Simulation summary

hafnium tin oxide (Hf2SnO6) (P-3m1) by MACE-MPA-0 (machine-learned potential) → formation energy -3.0 eV/atom
Ba4P2FCl (C2/m) by PBE+D4 (remark: doubtful) → hole mass (harmonic mean over directions) 1.446 m_e
tungsten molybdenum vanadium sulfide (W2MoVS8) (Pmm2) by MACE-MPA-0 (machine-learned potential) (remark: doubtful: it includes the strain energy of another functional's geometry) → formation energy -0.8 eV/atom
LaZn (Pm-3m) by LDA → density of states within about 0.2 eV of the Fermi level 0.971 states/eV per atom, mean Fermi velocity 4.679 10⁵ m/s
Si2CrMo2N5 (R3m) by PET-OMat-S (machine-learned potential) (remark: not the ground state; without LO-TO splitting) → highest zone-center phonon 702 cm-1
In2Ga3N5 (R3m) by SevenNet-l3i5 (machine-learned potential) → lowest optical phonon at the zone centre (negative if imaginary) 60.15 cm⁻¹
lead strontium zirconium oxide (PbSrZr2O6) (Amm2) by PBE (remark: doubtful) → hole mass (harmonic mean over directions) 1.716 m_e
strontium calcium cadmium phosphide (SrCaCd4P4) (C2/m) by BLYP → hole mass (harmonic mean over directions) 0.174 m_e
rutile GeO2, rutile-type starting structure by MACE-MPA-0 (machine-learned potential) → volume 10 Å³/atom [expt.: volume = 9.21 Å³/atom (diffraction)]
indium aluminum antimonide (InAlSb2) (P3m1) by r2SCAN+D3(BJ) → elastic constant C33 106.8 GPa, elastic constant C44 21.47 GPa, Poisson's ratio (Hill average) 0.278, Vickers hardness (empirical estimate) 4.045 GPa, longitudinal speed of sound in a polycrystal 4.161 km/s, transverse speed of sound in a polycrystal 2.306 km/s
WSeTe (P-3m1), ordered P-3m1 structure with 14% unlike-atom pairs by MACE-MPA-0 (machine-learned potential) (remark: doubtful: it includes the strain energy of another functional's geometry) → formation energy -0.3 eV/atom
Hg-Sn-Bi compound HgSnBi2 (R3m) by r2SCAN+rVV10 → volume 38 Å³/atom
tin germanide (SnGe9) (R3m) by r2SCAN (remark: doubtful: the k-mesh, or the interpolation on it, may be too coarse) → density of states within about 0.2 eV of the Fermi level 0.021 states/eV per atom
Ti2Ge2SeS (P4mm) by PET-OMAD-S (machine-learned potential) → bulk modulus 117 GPa
Co-Pt-Ni compound CoPtNi6 (P4/mmm) by EAM (force field) → bulk modulus 195 GPa
WMoS3Se (Cm) by PBE0@PBE → theoretical band gap 2.1 eV